Calculated properties

| crystal | space group | case | theory | result | expt. |
|---|---|---|---|---|---|
| TeAsI | P21/m | - | evGW0@r2SCAN | calculated E_g^dir 1.473 eV | - |
| tetragonal Hg2AgBSe4 | I-4, tetragonal | - | hybrid DFT (HSE06) | calculated E_g^dir 0.634 eV; reciprocal of the direction-averaged inverse hole effective mass 0.163 m0 | - |
| monoclinic SnW2S4Se2 | Cm, monoclinic | nanosheet, 2 monolayers | HSE06@PBE | calculated E_g^dir 0.946 eV | - |
| KBiSeTe | R3m | (11-20) surface, 4.4 Å film | hybrid DFT (HSE06) | calculated E_g^dir 2.634 eV | - |
| AlB2PAs2 | Imm2 | (100) surface, 8.8 Å film | hybrid DFT (HSE06) | calculated E_g^dir 1.515 eV | - |
| SiSbTe3 | R-3 | sheet, 4 layers | HSE12s | calculated E_g^dir 1.052 eV | bulk SiSbTe3 (R-3): band gap 0.6 eV (powder, optical absorption edge) |
| Hg3ZnS4 | - | (010) film, about 8 Å thick (on the ordered crystal's own axes), with Te for the outermost S | DFT (r2SCAN) | calculated E_g^dir 1.178 eV | - |
| monoclinic PdPb2Cl6 | P2_1/c, monoclinic | (001)-oriented surface, d_slab = 4.0 Å | DFT (PBEsol) | calculated E_g^dir 1.834 eV | - |
| tetragonal BiBaS2F | P4/nmm, tetragonal | (100)-oriented surface, d_slab = 10.5 Å | HISS+SOC | calculated E_g^dir 0.534 eV | - |
| rhombohedral Al5P2Sb3 | R3m, rhombohedral | (11-20)-oriented surface, d_slab = 6.2 Å | hybrid DFT (HSE06) | calculated E_g^dir 0.674 eV | - |
| tetragonal InNa4Br5 | I4/m, tetragonal | - | HISS+SOC | calculated E_g^dir 3.495 eV | - |
| tetragonal LaOAt | P4/nmm, tetragonal | - | LAK | calculated E_g^dir 3.532 eV | - |
| orthorhombic YSO | Cmce, orthorhombic | (110)-oriented surface, d_slab = 10.2 Å | DFT (PBEsol) | calculated E_g^dir 1.791 eV | - |
| NbAgRb2S4 | - | (010) surface slab, with a thickness of about 14 Å | HISS+SOC | calculated E_g^dir 2.926 eV | - |
| K3LaF6 | C2/m | (010) surface, 13.3 Å film | HISS+SOC | calculated E_g^dir 8.070 eV | - |
| monoclinic CdAuKS2 | P2/c, monoclinic | (010)-oriented surface, d_slab = 21.4 Å | HISS | calculated E_g^dir 3.562 eV | - |